{"formula": "RuNi3Cu3Al", "sg": "R3m, No. 160", "xc": "r²SCAN", "formation enthalpy [eV/atom]": 0.0}
{"formula": "ZrSn2S3Se3", "sg": "Cm, No. 8", "xc": "MACE-MPA-0+D3(BJ) (machine-learned potential)", "formation enthalpy [eV/atom]": -0.8}
{"formula": "W5Mo7", "sg": "P2/m", "xc": "PET-OMat-S (machine-learned potential)", "wavenumber of the lowest-lying optical phonon at the Brillouin zone centre (negative if imaginary) [cm^-1]": 115.0}
{"formula": "PdGa2F8", "sg": "C2/m, No. 12", "case": "at 1 GPa", "xc": "DFT-LDA", "calculated direct gap Eg,dir [eV]": 0.296}
{"formula": "BeCaO2", "sg": "I-42d, No. 122", "xc": "GGA-PBEsol", "bulk modulus B0 [GPa]": 133}
{"formula": "PtCoO2", "sg": "R-3m", "case": "-1.5% uniaxial strain along [0001]", "xc": "PET-OMAD-S (machine-learned potential)", "total energy per atom referenced to zero strain [meV/atom]": 3.994, "axial stress under uniaxial loading (tensile positive) [GPa]": -8.419}
{"formula": "MgCdZnHgS4", "sg": "I-4, No. 82", "xc": "PET-OMAD-S (machine-learned potential)", "average volume per atom [Å³ per atom]": 23}
{"formula": "L10 CoPt", "sg": "P4/mmm, No. 123", "case": "under biaxial strain of -0.75% in the (001) plane", "xc": "OFR2", "average volume per atom [Å³ per atom]": 13, "experiment": "unstrained CoPt (P4/mmm): volume = 13.34 Å³/atom (diffraction)"}
{"formula": "MnS6F2", "sg": "C2/m", "case": "spins ferromagnetic", "xc": "rev-vdW-DF2", "average volume per atom [Å³ per atom]": 19}
{"formula": "La2CuO4", "sg": "Cmce", "case": "+0.75% shear strain between [001] and [100]", "xc": "r²SCAN", "electronic density of states near the Fermi level (within about 0.4 eV) [states/eV per atom]": 0.142, "total energy per atom referenced to zero strain [meV/atom]": 0.229, "τ [GPa]": 0.716}
{"formula": "Ga5Al2P4Sb3", "sg": "R3m, No. 160", "xc": "HSE", "calculated direct gap Eg,dir [eV]": 0.260}
{"formula": "AlB2N2As", "sg": "P3m1, No. 156", "xc": "HSE", "calculated direct gap Eg,dir [eV]": 0.823}
{"formula": "KLaSn2O6", "sg": "I-42m, No. 121", "case": "under biaxial strain of +1% in the (001) plane", "xc": "optB88-vdW", "calculated direct gap Eg,dir [eV]": 1.378}
{"formula": "La2Ag4Al3Si", "sg": "P-4m2, No. 115", "xc": "r²SCAN", "formation enthalpy [eV/atom]": -0.4}
{"formula": "MoRu8", "sg": "I4/mmm, No. 139", "xc": "PET-MAD-S 1.6 (machine-learned potential)", "average volume per atom [Å³ per atom]": 14}
{"formula": "Sc2AsSb", "sg": "Imma, No. 74", "xc": "HSE", "calculated Eg [eV]": 0.0}
{"formula": "Nb2Sn3Se10", "sg": "C2/m, No. 12", "xc": "DFT-LDA", "remark": "doubtful: it includes the strain energy of another functional's geometry", "formation enthalpy [eV/atom]": -0.5}
{"formula": "CeZrSbO6", "sg": "P312, No. 149", "xc": "M06-SX", "net spin moment [μB per atom]": 0.1}
{"formula": "YScAlIn3Te6", "sg": "C2, No. 5", "case": "C2 site ordering, fraction of unlike pairs = 40%", "xc": "BEEF-vdW", "electronic density of states near the Fermi level (within about 0.4 eV) [states/eV per atom]": 0.210}
{"formula": "TaSn2PtTe8", "sg": "P3m1, No. 156", "xc": "HSE", "electronic density of states near the Fermi level (within about 0.4 eV) [states/eV per atom]": 0.314}
{"formula": "ZnO2", "sg": "Pa-3", "case": "+3% uniaxial strain along [110]", "xc": "HSE06+BSE", "ground-state direct-exciton binding energy [eV]": 1.292, "energy of the lowest optically active exciton [eV]": 3.175, "reflectance (589 nm) [%]": 10.37, "real part of the complex refractive index at 589 nm": 1.950}
{"formula": "ScTa2Ga4", "sg": "I4/mmm", "xc": "HISS+SOC", "calculated Eg [eV]": 0.0}
{"formula": "Ge4Se5S", "sg": "C2/m, No. 12", "xc": "MACE-MPA-0 (machine-learned potential)", "remark": "doubtful: it relaxed to a cell whose proportions differ from the given one's by over 8%; without LO-TO splitting", "highest-frequency Γ mode without LO–TO splitting [cm^-1]": 230}
{"formula": "PdP2F12", "sg": "P-1", "xc": "r2SCAN+rVV10", "remark": "doubtful", "electron band mass [m_0]": 6.16}
{"formula": "Mg2VTaN4", "sg": "P2/m, No. 10", "xc": "HSE", "calculated Eg [eV]": 0.0}
{"formula": "Mn2Co2Pd2GaAl", "sg": "P-4m2", "xc": "GGA-PBEsol", "wavenumber of the lowest-lying optical phonon at the Brillouin zone centre (negative if imaginary) [cm^-1]": 94.99}
{"formula": "KLiZn3O4", "sg": "Cm, No. 8", "case": "under biaxial strain of +1.5% in the (001) plane", "xc": "HSE", "calculated Eg [eV]": 3.3}
{"formula": "MoReTe4", "sg": "P-6m2", "xc": "LAK", "electronic density of states near the Fermi level (within about 0.2 eV) [states/eV per atom]": 0.555}
{"formula": "Ca2Au4AgSn3", "sg": "P-4m2, No. 115", "case": "lattice parameters set to Sr2Au4AgSn3 values", "xc": "PBEsol+SOC", "electronic density of states near the Fermi level (within about 0.2 eV) [states/eV per atom]": 0.365}
{"formula": "BaIrAlO6", "sg": "P-31c", "xc": "vdW-DF", "calculated Eg [eV]": 0.0}
{"formula": "V2Cu", "sg": "P-3m1", "xc": "r²SCAN", "calculated density [g cm⁻³]": 7.157, "mean nearest-neighbour (NN) spacing [angstrom]": 2.537, "cell length a [angstrom]": 4.179, "c-axis length [angstrom]": 5.076, "mean distance between the copper site and the 8 closest atoms [angstrom]": 2.558}
{"formula": "MgZnAg4Si2S8", "sg": "Amm2, No. 38", "xc": "PET-OMat-S (machine-learned potential)", "formation enthalpy [eV/atom]": -0.6}